Computed values

## Pd2MnSn (Fm-3m)
r2SCAN results
energy of formation: -0.5 eV/atom

## aluminium bromide (AlBr3) (P21/c)
revTPSS results
remark: it relaxed far from the starting structure
energy of formation: -1.1 eV/atom
lab value: formation enthalpy -527 kJ/mol (298 K)

## C15 NdPt2
MS2 results
energy of formation: -1.1 eV/atom
lab value: formation enthalpy -293.8 kJ/mol, or -1.015 eV/atom (powder, direct synthesis calorimetry)

## zirconium(IV) chloride (ZrCl4) (P2/c)
MS2 results
energy of formation: -1.9 eV/atom
lab value: formation enthalpy -230 kcal/mol (298 K)

## CsCl-type iron monoaluminide
r²SCAN-L results
energy of formation: -0.3 eV/atom
lab value: formation enthalpy -50 kJ/mol (B2)

## Cs2AgF4 (Cmce)
rev-vdW-DF2 results
energy of formation: -2.2 eV/atom

## Heusler Cu2MnIn
r²SCANh results
energy of formation: -0.1 eV/atom

## ZrPt (Cmcm)
r²SCAN+rVV10, corrected for spin-orbit coupling results
energy of formation: -1.2 eV/atom
lab value: formation enthalpy -190 kJ/mol

## RbTbSe2 (R-3m)
RPBE results
energy of formation: -1.7 eV/atom

## NiO (Fm-3m)
revTPSS results
energy of formation: -0.7 eV/atom
lab value: formation enthalpy -240 kJ/mol (cubic, 298 K)

## ZnSO4·7H2O (P212121)
BLYP results
energy of formation: -1.1 eV/atom
lab value: formation enthalpy -3075 kJ/mol for ZnSO4(H2O)7, or -1.1804 eV/atom (298 K)

## alpha-bismuth trioxide (P21/c)
r2SCAN results
energy of formation: -1.3 eV/atom
lab value: formation enthalpy -573.9 kJ/mol

## Zr2Ag (I4/mmm)
MS2 results
energy of formation: -0.1 eV/atom

## α-SnSe (Pnma)
HSE06 results
energy of formation: -0.4 eV/atom
lab value: formation enthalpy -88.7 kJ/mol (298.15 K)

## YNiC2 (Amm2)
BLYP results
energy of formation: -0.4 eV/atom

## RuIn3 (P42/mnm)
HSE06+D3 results
energy of formation: -0.3 eV/atom